Simulation summary

formula & symmetry & case & functional & remark & result & measured \\
\hline
Cd4BeTe5 & Imm2 & - & HSE & - & calculated lowest direct bandgap 1.808 eV & - \\
trigonal selenium & P3$_{1}$21 & biaxially strained by +4.5% in the (0001) plane & HSE06+D3(BJ) & - & calculated lowest direct bandgap 2.238 eV & unstrained Se (P3221): smallest direct gap 1.95 eV (at an unstated temperature) \\
TiNb2Mo3 & Cmm2 & +1.2% biaxial strain in the (100) plane & r²SCAN & - & atomic volume 16.8 Å^3/atom & - \\
tetragonal Fr$_{2}$MoOCl$_{5}$ & I4mm & - & HISS & - & m$_{e}$* 2.17 m0 & - \\
orthorhombic Al$_{2}$SnO$_{5}$ & Cmcm & lattice parameters set to Al$_{2}$TiO$_{5}$ values & r²SCAN & - & average nearest-neighbor distance 1.839 Å; mean distance between the tin site and the 6 closest atoms 2.018 Å & - \\
CsIrSe2 & P-3m1, No. 164 & at the lattice parameters of CsIrS2 & AK13 & - & mean clamped-ion dielectric constant 8.459; orientationally averaged refractive index in the long-wavelength limit 2.908 & - \\
Zn6S2TeSe3 & P1 & - & GW (G0W0@r2SCAN) & - & calculated bandgap 2.64 eV & - \\
cubic TiRuCoGa & F-43m & at 8 GPa & HSE & doubtful & calculated bandgap 0.45 eV & - \\
orthorhombic Sc$_{2}$Co$_{4}$BCSi$_{2}$ & Amm2 & - & HSE & - & bulk modulus B$_{0}$ 209 GPa & - \\
hexagonal zinc telluride & P6$_{4}$22 & biaxially strained by +1.2% in the (11-20) plane & bond-order (force field) & doubtful: it relaxed to a cell whose proportions differ from the given one's by over 8% & strain energy 2.258 meV per atom; direction-averaged in-plane stress σ$_{ip}$ (positive for tension) 1.215 GPa & - \\
Zr4P2Se3S & Pm & - & rVV10 & - & atomic volume 22.5 Å^3/atom & - \\
Ag2CuGaF6 & C2/m & - & r²SCAN & - & D$_{calc}$ 5.684 g/cm^3; unit-cell parameter a 6.733 Å; lattice constant b 8.550 Å; c 4.976 Å; conventional-cell β 109.2 deg & - \\